Calculations on hcp Ag (P63/mmc) (+3% biaxial strain in the (0001) plane, other dimensions held) with DFT (PBEsol) (remark: without LO-TO splitting) yield a highest Γ-point phonon frequency of 160 cm⁻¹.
Calculations on Al1 Rh1 Ti1 (P3m1, #156) with DFT (PBE) (remark: without LO-TO splitting) yield a highest Γ-point phonon frequency of 320 cm⁻¹.
With PET-MAD-S 1.6 (machine-learned potential), we obtain for Se5 Ta1 V1 (Pm, #6) (remark: without LO-TO splitting) a highest Γ-point phonon frequency of 358 cm⁻¹.
With DFT (LDA), we obtain for Ge1 Si3 (P$\bar{4}$m2, #115) (remark: without LO-TO splitting) a highest Γ-point phonon frequency of 498 cm⁻¹. Experimentally, Si0.75Ge0.25 (diamond-type random alloy, Fd-3m) has a highest zone-centre phonon of 502 cm⁻¹ (film, 300 K, Raman scattering).
With MACE-MPA-0 (machine-learned potential), we obtain for Al1 Ga1 Hg2 O4 (P$\bar{3}$m1, #164) (remark: without LO-TO splitting) a highest Γ-point phonon frequency of 573 cm⁻¹.
With DFT (PBE), we obtain for HfTiO4 (P21/m) (remark: without LO-TO splitting) a highest Γ-point phonon frequency of 841 cm⁻¹.
With PET-OMAD-S (machine-learned potential), we obtain for Ge3C (Cm) (remark: without LO-TO splitting) a highest Γ-point phonon frequency of 618 cm⁻¹.
Calculations on a two-dimensional crystal of tungsten disulfide (+1.5% in-plane biaxial strain) with GFN1-xTB (tight binding) (remark: without LO-TO splitting) yield a highest Γ-point phonon frequency of 440 cm⁻¹.
With CHGNet 0.3.0 (machine-learned potential), we obtain for β-silicon nitride (P6$_3$/m, #176) (uniaxially strained by -3% along [1$\bar{1}$00]) (remark: without LO-TO splitting) a highest Γ-point phonon frequency of 960 cm⁻¹. Measurements on unstrained Si3N4 (beta, P63/m) find a highest zone-centre phonon of 1045 cm⁻¹ (ceramic, 300 K, micro-Raman).
Calculations on TaTiV2O8 (Cm) with MACE-MPA-0 (machine-learned potential) (remark: without LO-TO splitting) yield a highest Γ-point phonon frequency of 831 cm⁻¹.
Calculations on Ge1 O4 Si1 (Cmmm, #65) ((001)-plane biaxial strain: +1.5%) with DFT (PBEsol) (remark: without LO-TO splitting) yield a highest Γ-point phonon frequency of 843 cm⁻¹.
Calculations on K1 La1 O6 Zr2 (Pmm2, #25) with SevenNet-0 (machine-learned potential) (remark: without LO-TO splitting) yield a highest Γ-point phonon frequency of 728 cm⁻¹.
Calculations on Ni2 Pd1 (Immm, #71) with MEAM (force field) (remark: without LO-TO splitting) yield a highest Γ-point phonon frequency of 242 cm⁻¹.
With PBE+D3(BJ), we obtain for S1 Se1 Zn2 (P$\bar{4}$m2, #115) ((001)-plane biaxial strain: +2%) (remark: without LO-TO splitting) a highest Γ-point phonon frequency of 284 cm⁻¹.
With MACE-MPA-0 (machine-learned potential), we obtain for Co2 Ni1 Pd1 (Cmmm, #65) (remark: without LO-TO splitting) a highest Γ-point phonon frequency of 259 cm⁻¹.
Calculations on Hg1 S2 Zn1 (P$\bar{4}$m2, #115) with PET-MAD-S 1.6+D3(BJ) (machine-learned potential) (remark: without LO-TO splitting) yield a highest Γ-point phonon frequency of 306 cm⁻¹.
Calculations on cadmoselite (cadmium selenide) (uniaxially strained by +3% along [11$\bar{2}$0]) with DFT (LDA) (remark: without LO-TO splitting) yield a highest Γ-point phonon frequency of 191 cm⁻¹.
With DFT (PBE), we obtain for Ir1 Mo1 Si1 (F$\bar{4}$3m, #216) (remark: without LO-TO splitting) a highest Γ-point phonon frequency of 284 cm⁻¹.
Calculations on La1 O1 S1 (Cmce, #64) (uniaxially strained by +1.5% along [100]) with MACE-MPA-0 (machine-learned potential) (remark: without LO-TO splitting) yield a highest Γ-point phonon frequency of 467 cm⁻¹. In the lab, unstrained La1 O1 S1 (Cmce) shows a highest zone-centre phonon of 498 cm⁻¹ (powder, Raman).
Calculations on Ir7Ni (C2/m) with GFN1-xTB (tight binding) (remark: without LO-TO splitting) yield a highest Γ-point phonon frequency of 140 cm⁻¹.
Calculations on In2 Li2 S3 Se1 (C2, #5) with DFT (PBEsol) (remark: without LO-TO splitting) yield a highest Γ-point phonon frequency of 375 cm⁻¹.
With DFT (PBE), we obtain for Al2 As2 Ga1 Sb1 (I$\bar{4}$m2, #119) (under an applied pressure of 2 GPa) (remark: without LO-TO splitting) a highest Γ-point phonon frequency of 367 cm⁻¹.
Calculations on Mn1 Ni2 O3 (P$\bar{3}$m1, #164) with CHGNet 0.3.0 (machine-learned potential) (remark: without LO-TO splitting) yield a highest Γ-point phonon frequency of 382 cm⁻¹.
With DFT (PBE), we obtain for As1 Cd4 O4 Y1 (P4/mmm, #123) (remark: without LO-TO splitting) a highest Γ-point phonon frequency of 444 cm⁻¹.